Computed values

Compound; Space group; Case; Method; Remark; Result; observed
In3Ni5; Cmmm, no. 65; -; r²SCAN; -; volume 13.9 Å³/atom; -
Sn4Cu2La3; C2/m, no. 12; -2% isotropic strain within the (100) plane; HISS; -; "density of states within about 0.2 eV of the Fermi level 0.318 states/eV per atom; energy relative to the unstrained cell 11.59 meV/atom; mean in-plane stress, positive in tension -3.614 GPa"; -
krypton; Fm-3m, no. 225; at a pressure of 8 GPa; MS1; -; calculated smallest direct gap 9.099 eV; Kr (solid, Fm-3m) at ambient pressure: band gap 11.6 eV (single crystal)
SnAl2GaRhSc3Ge; Imm2, no. 44; -; GGA-PBEsol; -; formation energy -0.79 eV/atom; -
NbWGe2Si2; C2/m; at 10 GPa; GGA-PBEsol; -; volume 14.0 Å³/atom; -
PbMoF6; P312; -; sX-LDA; -; largest spin moment on one atom 1.805 μB; -
Tl3ZnAsSe4; P1, no. 1; +0.5% isotropic strain within the (001) plane; HSE; -; calculated band gap 0.77 eV; -
Ca2AuN; Cmcm; -; SCAN; doubtful: it includes the strain energy of another functional's geometry; formation energy -0.97 eV/atom; -
Mg4BaGeSi2; P4/mmm, no. 123; -; r²SCAN; -; bulk modulus 55 GPa; -
Ni4PdPtFe2; Pmm2, no. 25; -; r²SCAN; -; "density of states within about 0.2 eV of the Fermi level 0.622 states/eV per atom; spin polarisation near the Fermi level -55.18 %; largest spin moment on one atom 3.322 μB"; -
FeOsLa2Si4; Amm2, no. 38; -; GGA-PBEsol; -; density of states within about 0.2 eV of the Fermi level 0.622 states/eV per atom; -
Li3AsSSe3; Cm; -; HSE; -; calculated smallest direct gap 2.529 eV; -
Bi2Ca2RbCs; P4mm, no. 99; -; HSE; doubtful: it includes the strain energy of another functional's geometry; formation energy -0.82 eV/atom; -
HgO; P3221; -0.75% biaxial strain in the (10-10) plane; rev-vdW-DF2; -; volume 16.5 Å³/atom; unstrained HgO (Imm2): volume 16.13 Å³/atom (diffraction)
Zr5Se4; I4/m, no. 87; -; optB88-vdW; -; density of states within about 0.2 eV of the Fermi level 0.653 states/eV per atom; -
PbSbSe2I; C2/m, no. 12; at a pressure of 3 GPa; r²SCAN; -; volume 30.6 Å³/atom; -